{"formula": "AlCo2Fe", "sg": "Fm-3m, #225", "case": "+0.8% biaxial strain in the (110) plane", "experiment": "unstrained AlCo2Fe (L2_1 Heusler, partly disordered, Fm-3m): saturation moment per atom = 1.323 μB (SQUID magnetometry)", "xc": "HSE06 hybrid DFT", "net spin moment [Bohr magnetons per atom]": 1.25}
{"formula": "Hf2O8Pb2Zr", "sg": "C2/m, #12", "case": "at 15 GPa", "xc": "HSE06+BSE", "reflectance (589 nm) [%]": 16.86, "real part of the complex refractive index at 589 nm": 2.393}
{"formula": "RuV", "sg": "Imma, #74", "xc": "vdW-DF-cx", "average DOS within approximately ±0.2 eV of the Fermi level [states/eV per atom]": 0.918, "average electron speed at the Fermi level [10⁵ m/s]": 3.551}
{"formula": "AgCdPdZn", "sg": "F-43m, #216", "xc": "DFT (PBEsol)", "remark": "without LO-TO splitting", "highest phonon wavenumber at q = 0 (without LO–TO splitting) [1/cm]": 170}
{"formula": "CCo3Li", "sg": "Pm-3m, #221", "xc": "DFT (PBEsol)", "E_f [eV per atom]": 0.03}
{"formula": "CrOsRu4Ta6", "sg": "Immm, #71", "case": "at 1.5 GPa", "xc": "DFT (PBEsol)", "cell volume per atom [Å³ per atom]": 15.2}
{"formula": "PtGe3Ni2Si3", "sg": "Amm2", "xc": "BLYP", "average DOS within approximately ±0.2 eV of the Fermi level [states/eV per atom]": 0.394}
{"formula": "C18H15IF3NO", "sg": "P1, #1", "xc": "r2SCAN+D3(BJ)", "mass per unit volume [g cm⁻³]": 1.798, "average distance from each atom to its closest neighbor [Å]": 1.166, "unit-cell edge length a [Å]": 4.906, "b lattice parameter [Å]": 8.418, "unit-cell edge length c [Å]": 10.36, "average I-site bond length (first coordination sphere) [Å]": 2.100}
{"formula": "AsH4O8PTl2", "sg": "C2, #5", "case": "on the lattice of Cs2H4AsPO8", "xc": "r2SCAN meta-GGA", "average distance from each atom to its closest neighbor [Å]": 1.454, "average distance from the Tl site to its 8 nearest neighbors [Å]": 3.147}
{"formula": "FePd4Sc5", "sg": "P4/mmm, #123", "xc": "HISS", "calculated VBM–CBM gap [eV]": 0.00}
{"formula": "GaP (gallium phosphide)", "sg": "R-3m, #166", "experiment": "GaP (F-43m): smallest direct gap = 2.78 eV (298 K, at zone centre)", "xc": "PBE0@PBE", "calculated lowest direct band-gap energy E_dir [eV]": 2.560}
{"formula": "GeSnC2", "sg": "P3m1", "xc": "r2SCAN meta-GGA", "mass per unit volume [g cm⁻³]": 6.136, "average distance from each atom to its closest neighbor [Å]": 1.971, "unit-cell edge length a [Å]": 3.254, "unit-cell edge length c [Å]": 25.43, "average Sn-site bond length (first coordination sphere) [Å]": 2.130}